MgO$_{2}$Zn (space group Pm) (+1% biaxial strain in the (001) plane) was studied in GGA-PBE, where its volume equals 10.0 Å³/atom.
Ga3Al3Sb4As2 (space group Pmm2) was studied in MS2, where its calculated smallest direct gap equals 0.710 eV.
Within vdW-DF-cx, BiLiOS (space group P4/nmm) (remark: without LO-TO splitting) is found to have a top optical phonon of 494 cm-1.
B$_{2}$CSe (space group P3m1) was studied in GW (G0W0@PBE), where its calculated band gap equals 1.41 eV.
Within MEAM (force field), C$_{4}$Si (space group R3m) (-1% biaxial strain in the (0001) plane) is found to have a volume of 7.0 Å³/atom.
Gd3Hg6Ge5 (space group Pmmn) was studied in PBE+U, where its volume equals 23.5 Å³/atom.
1T-HfSe2 (space group P-3m1) (+1.6% biaxial strain in the (0001) plane) was studied in PBE+D3(BJ), where its calculated smallest direct gap equals 1.262 eV. Experiment gives unstrained HfSe2 (1T, P-3m1) a smallest direct gap of 2.02 eV (reflectivity).
Within GGA-PBE, a sheet of Sc2Se2Te is found to have a calculated band gap of 1.04 eV.
Hf2SiN4 (space group R3m) was studied in PBE0@PBE, where its calculated smallest direct gap equals 1.669 eV.
wurtzite CdSe (space group P6$_{3}$mc) (-1% uniaxial strain along [0001]) was studied in GGA-PBEsol, where its calculated band gap equals 0.57 eV. In experiments on unstrained CdSe (hexagonal, P63mc), the band gap is 1.7 eV.
B$_{2}$N$_{3}$Sc (space group Cm) was studied in GGA-PBE, where its shortest distance from Sc to its first shell of neighbours equals 1.992 Å and its longest distance from Sc to its first shell of neighbours equals 2.116 Å.
Mg$_{3}$P$_{2}$ (space group P-3m1) was studied in PBEsol+D3(BJ), where its mean electron mass equals 0.33 m_e.
HgSSnTe (space group Pmm2) was studied in r²SCAN, where its volume equals 28.3 Å³/atom.
Within PET-OMat-S (machine-learned potential), YBiCr2O6 (space group R3) is found to have a shear modulus (Hill average) of 58.73 GPa, a Young's modulus (Hill average) of 155.6 GPa, an elastic constant C11 of 243.6 GPa, an elastic constant C12 of 126.0 GPa, an elastic constant C13 of 108.6 GPa and an elastic constant C33 of 178.9 GPa.
Within PET-OMat-S (machine-learned potential), Ir$_{2}$RuSi$_{6}$ (space group I4/mmm) is found to have a bulk modulus of 179 GPa.
Within HSE, GeMnO$_{3}$ ilmenite (-3.6% uniaxial strain along [0001]) is found to have a net moment of 0.00 μB/atom.
MgCdSn2O6 (space group R3) was studied in GGA-PBE, where its lowest optical phonon at the zone centre (negative if imaginary) equals 111.0 cm⁻¹, its mean electronic relative permittivity equals 4.420 and its long-wavelength refractive index (mean over directions) equals 2.102.
NbO$_{5}$Ta (space group I4mm) was studied in r²SCAN, where its volume equals 18.9 Å³/atom.
GePt$_{2}$Si (space group Pmma) was studied in BLYP (remark: doubtful: it includes the strain energy of another functional's geometry), where its energy of formation equals -0.26 eV/atom.
AsGa$_{3}$P$_{2}$ (space group I-4m2) was studied in GGA-PBE, where its density equals 4.404 g/cm³, its mean distance to the nearest neighbour equals 2.407 Å, its lattice constant a equals 3.950 Å, its lattice constant c equals 16.72 Å and its mean distance from the Ga site to its 4 nearest neighbours equals 2.418 Å.
Within PBE+U, Co$_{3}$Mn$_{2}$O$_{8}$ (space group Cmce) is found to have a volume of 10.3 Å³/atom.
WVS3Se (space group P3m1) was studied in DFT-LDA, where its net moment equals 0.11 μB/atom.
Al$_{4}$AsP$_{3}$ (space group Cm) was studied in HSE06@PBE, where its calculated band gap equals 2.16 eV.
Within DFT-LDA, CGe$_{3}$Si$_{2}$Ta$_{2}$ (space group Cmm2) (at 12 GPa) is found to have a longest distance from Ge to its first shell of neighbours of 2.858 Å and a change in volume of -9.536 %.
CoFe$_{2}$NiPd$_{2}$ (space group Amm2) (+3% uniaxial strain along [010]) was studied in PET-OMat-S (machine-learned potential), where its volume equals 12.9 Å³/atom.
Ga$_{2}$InN$_{4}$Y (space group Cm) was studied in PET-OMat-S (machine-learned potential), where its volume equals 12.3 Å³/atom.
rock-salt NZr was studied in TPSS, where its elastic constant C44 equals 114.8 GPa, its Poisson's ratio (Hill average) equals 0.256, its longitudinal speed of sound in a polycrystal equals 7.977 km/s, its transverse speed of sound in a polycrystal equals 4.568 km/s and its elastic Debye temperature equals 658.1 K. As measured, it has a C44 of 138 GPa (rock salt), a Poisson's ratio of 0.25 and a Debye temperature of 515 K (B1, calorimetric, computed per mole of metal atoms only, low-temperature specific heat).
Within HSE06@PBE, Cd$_{8}$S$_{5}$Se$_{3}$ (space group Pm) (+0.5% uniaxial strain along [001]) is found to have a calculated band gap of 1.76 eV.
Within LAK, MnFeAlAs (space group P21) (+2% uniaxial strain along [100]) is found to have a net moment of 1.13 μB/atom.
Y2Re4SiGeC2 (space group Amm2) (-3.6% biaxial strain in the (001) plane) was studied in GGA-PBEsol (remark: doubtful: the average over energy may be far from the value at the Fermi level itself, and can even change the other way), where its density of states within about 0.2 eV of the Fermi level equals 0.560 states/eV per atom.
Mg$_{2}$PbSeTe$_{2}$ (space group Imm2) (+1% uniaxial strain along [010]) was studied in GGA-PBEsol, where its volume equals 34.9 Å³/atom.
I$_{4}$PbZn (space group P3m1) was studied in PET-OMat-S+D3(BJ) (machine-learned potential), where its lowest optical phonon at the zone centre (negative if imaginary) equals 15.56 cm⁻¹.